First-principles data

- HfTaO3N in Pc: HSE magnetic moment per atom 0.00 μ_B/atom
- cobalt palladium phosphide (CoPdP) in P4/nmm: GGA-PBE magnetic moment per atom 0.00 μ_B/atom
- SrCaTiO4 in Aem2: r²SCAN magnetic moment per atom 0.00 μ_B/atom
- KCu4Te4 in P-6m2: r²SCAN magnetic moment per atom 0.00 μ_B/atom
- β-MnO2: GGA-PBE magnetic moment per atom 0.00 μ_B/atom
- NbAu2 in P6/mmm: r²SCAN magnetic moment per atom 0.00 μ_B/atom
- AgNS2O4F2 in C2: r²SCAN magnetic moment per atom 0.00 μ_B/atom
- rubidium cobalt oxide (RbCoO2) in C222: r2SCAN+U magnetic moment per atom 0.20 μ_B/atom
- Ce3Co2B2N3 in I4/mmm: r²SCAN magnetic moment per atom 0.21 μ_B/atom
- KAg8Mn4Cl24 in C2/m: r2SCAN+U+rVV10 (remark: the magnetic order is undecided) magnetic moment per atom 0.00 μ_B/atom
- LaNiZn2 in Cmcm: GGA-PBE magnetic moment per atom 0.00 μ_B/atom
- Ti4MoB2As in I4/mcm: r²SCAN magnetic moment per atom 0.00 μ_B/atom
- tantalum niobium arsenide (Ta4Nb2As3) in Amm2: GGA-PBE magnetic moment per atom 0.00 μ_B/atom
- CrSbSe3 in Pnma: r2SCAN+rVV10 magnetic moment per atom 0.60 μ_B/atom [expt.: net moment = 0.6 μB/atom (at 1.8 K, by magnetometry, on a polycrystal)]
- demicheleite-(Br) (BiSBr) in Pnma: r2SCAN+D4 magnetic moment per atom 0.00 μ_B/atom
- YbMgGe in Pnma: r²SCAN magnetic moment per atom 0.00 μ_B/atom